{"compound": "tetragonal In31CuO32", "space_group": "I4mm, #107", "method": "r2SCAN", "formation energy [eV/atom]": -1.50}
{"compound": "triclinic Ti16CrFe12Ca3O48", "space_group": "P1, #1", "method": "r2SCAN+U", "formation energy [eV/atom]": -2.71}
{"compound": "orthorhombic ordered Mg0.5Zn0.5S", "space_group": "Pna21, #33", "method": "HSE06", "calculated least direct gap [eV]": 4.04}
{"compound": "trigonal Sn2Cu2Ca3P4", "space_group": "P-3m1, #164", "method": "r2SCAN+rVV10", "bulk modulus [GPa]": 51}
{"compound": "orthorhombic NiPrGe3", "space_group": "Cmmm, #65", "method": "r2SCAN", "density [g/cm³]": 7.33, "energy above competing phases [meV/atom]": 7, "states at Fermi level [per eV per atom]": 0.27}
{"compound": "monoclinic Cd2Ge2As3N", "space_group": "C2, #5", "method": "r2SCAN+rVV10", "bulk modulus [GPa]": 77}
{"compound": "tetragonal InTlTe2", "method": "r2SCAN+rVV10", "volume [Å³/atom]": 32.8, "expt.": "volume 32.38 Å³/atom (diffraction)"}
{"compound": "monoclinic PdMg11Ca", "space_group": "C2/m, #12", "method": "r2SCAN", "volume [Å³/atom]": 22.8}
{"compound": "trigonal PbKIO6", "space_group": "P312, #149", "system": "(0001) surface", "method": "r2SCAN", "remark": "may be polar", "surface energy [J/m2]": 0.73}
{"compound": "triclinic Mn3Li2O7", "space_group": "P-1, #2", "method": "r2SCAN+U", "remark": "the magnetic order is undecided", "largest atomic moment [μB]": 2.60, "magnetisation [T]": 0.89, "lead of parallel spins over the best other order [meV per magnetic atom]": 0.0}
{"compound": "triclinic CrAl7Y8O24", "space_group": "P-1, #2", "method": "r2SCAN0", "remark": "the magnetic order is undecided", "magnetic moment [μB/atom]": 0.07}
{"compound": "trigonal ordered Mg0.2Zn0.8O", "space_group": "P3m1, #156", "method": "HSE06+D3", "formation energy [eV/atom]": -1.79}